Simulation summary

Compound	Symmetry	Case	experiment	Theory	Remark	Result
Sr3Mg3FeBi4	P63mc	-	-	PBE	-	lattice constant a 9.995 Å; lattice constant c 8.034 Å
Y2Sc2AlN5	C2/m	-	-	SCAN	-	calculated band gap 0.69 eV
ordered Cd0.5Zn0.5S	P3m1	+3% biaxial strain in the (10-10) plane, other dimensions held	-	PBEsol	-	mean distance to the nearest neighbour 2.428 Å; shortest distance from Cd to its first shell of neighbours 2.526 Å; longest distance from Cd to its first shell of neighbours 2.578 Å
PdNi3Ge2Si2	Pm	-	-	TPSS	doubtful: it includes the strain energy of another functional's geometry	energy of formation -0.40 eV per atom
fcc Al	-	+2% biaxial strain in the (001) plane, other dimensions held	-	PBEsol+D3(BJ)	doubtful	energy relative to the unstrained cell 8.871 meV/atom
Ga3P3H2	-	ultrathin sheet	-	PBE	-	mean electron mass 0.14 electron masses
L12 La3In	Pm-3m	-	-	LDA	-	bulk modulus 46 GPa
Ru4NiSi10	I4/m	on the lattice of Co4NiSi10	-	PBEsol	-	mean distance to the nearest neighbour 2.284 Å; mean distance from the Ru site to its 8 nearest neighbours 2.336 Å
SnSi2Ge3	Imm2	-	-	PBEsol	-	lattice constant a 4.042 Å; lattice constant b 12.12 Å; lattice constant c 5.724 Å; density 4.653 g/cm³; mean distance to the nearest neighbour 2.429 Å; shortest distance from Sn to its first shell of neighbours 2.594 Å
rhombohedral BaTiO3	R3m	-1% biaxial strain in the (0001) plane	unstrained BaTiO3 (P4mm): band gap = 3.3 eV	GW (G0W0 from PBEsol)	-	calculated band gap 4.24 eV
Co	Fm-3m	-	Co (cubic close-packed (fcc), nanocrystalline, Fm-3m): ordered moment = 1.8 μB (film, 21.6 nm, for Co, 300 K, SQUID magnetometry)	LDA	-	density of states within about 0.2 eV of the Fermi level 1.224 states/eV per atom; mean Fermi velocity 3.528 10⁵ m/s; spin polarisation near the Fermi level -64.79 %; largest spin moment on one atom 1.577 μB
La3TlC	Pm-3m	-	-	SCAN	-	density of states within about 0.2 eV of the Fermi level 0.529 states/eV per atom